Within GGA-PBEsol, BaTe3 in C2/m is found to have a volume of 35.7 Å³/atom.
HfTaV in Imma was studied in GGA-PBEsol (remark: without LO-TO splitting), where its highest optical phonon frequency at Γ equals 271 cm^-1.
Cd5ZnSe2Te4 in No. 156 was studied in Stillinger-Weber (force field), where its VRH shear modulus G equals 22.82 GPa, its Hill-averaged Young's modulus equals 59.05 GPa, its elastic stiffness c11 equals 82.10 GPa, its elastic stiffness c12 equals 33.17 GPa, its elastic stiffness c13 equals 29.50 GPa and its elastic stiffness c33 equals 81.74 GPa.
HgZn5S4Te2 in No. 146 was studied in r²SCAN (remark: without LO-TO splitting), where its highest optical phonon frequency at Γ equals 312 cm^-1.
Within DFT-LDA, ordered Ag2HgSiTe2.5Se1.5 in No. 1 is found to have a hole eff. mass (directional harmonic avg.) of 0.549 m_0.
Within HSE, tantalum niobium nitride (TaNb5N6) in No. 155 is found to have a calculated band gap of 0.00 eV.
Within r²SCAN, ordered In0.2Ga0.8Sb in No. 119 is found to have a volume of 30.1 Å³/atom.
B2 AuMg in Pm-3m was studied in HSE, where its calculated band gap equals 0.00 eV.
Within HISS+SOC, Ga4PAsSb2 in P-4m2 is found to have a calculated band gap of 0.89 eV.
yttrium gallium oxide (YGaO3) in No. 155 was studied in HSE, where its calculated lowest direct bandgap equals 5.086 eV.
Pt2CuZn intermetallic in No. 25 was studied in rSCAN, where its density of electronic states g(E) within roughly 0.2 eV on either side of the Fermi level equals 0.364 states/eV per atom and its average Fermi velocity equals 7.241 10⁵ m/s.
Pd2Cu3In intermetallic in No. 189 (in the Au2Cu3In lattice) was studied in GGA-PBEsol, where its c-axis resistivity–mean free path product equals 11.20 10⁻¹⁶ Ω m².
LaZnGa intermetallic in No. 46 was studied in optB88-vdW, where its calculated band gap equals 0.00 eV.
ordered Rb0.5Na0.5InSi in No. 99 (in the KNaIn2Si2 lattice) was studied in r²SCAN, where its average nearest-neighbor distance equals 2.974 angstrom and its average Rb-site bond length (13 nearest neighbors) equals 3.661 angstrom.
Within TM, strontium gallium oxide (Sr3GaO) in No. 221 is found to have a density of electronic states g(E) within roughly 0.2 eV on either side of the Fermi level of 0.990 states/eV per atom.
Within evGW@r2SCAN, GaBNAs in No. 187 (ε_biax = +0.5% in the (0001) plane) is found to have a calculated band gap of 0.38 eV.
Zr2P2O in No. 12 was studied in AM05, where its heat of formation equals -1.69 eV per atom.
Within PBEsol+U, scheelite-type ScVO4 (ε_biax = +0.75% in the (001) plane) is found to have a volume of 10.5 Å³/atom. Experimentally, unstrained ScVO4 (I41/amd) has a volume of 11.72 Å³/atom (diffraction).
Within HSE, ruthenium oxide (RuO2) in No. 136 (biaxially strained by -2.25% in the (001) plane, cell otherwise fixed) is found to have a density of electronic states g(E) within roughly 0.2 eV on either side of the Fermi level of 0.174 states/eV per atom, an energy relative to the unstrained structure of 21.85 meV per atom and a direction-averaged in-plane stress σ_ip (positive for tension) of -16.05 GPa.
Within r²SCAN, OsGaIn intermetallic in No. 107 is found to have a volume of 16.4 Å³/atom.
Li2MgGeTe4 in No. 82 was studied in GGA-PBEsol, where its B_0 equals 26 GPa.
Within r²SCAN, Ga2Si2O7 in No. 12 (remark: without LO-TO splitting) is found to have a highest optical phonon frequency at Γ of 1234 cm^-1.
delafossite CuAlO2 in No. 166 (ε_biax = +2% in the (10-10) plane) was studied in DFT-LDA (remark: without LO-TO splitting), where its highest optical phonon frequency at Γ equals 733 cm^-1. As measured, unstrained CuAlO2 (rhombohedral delafossite, R-3m) has a highest zone-centre phonon of 767.2 cm⁻¹ (Raman spectroscopy).
Within GGA-PBEsol, ZnLaScCd intermetallic in No. 216 (remark: without LO-TO splitting) is found to have a highest optical phonon frequency at Γ of 157 cm^-1.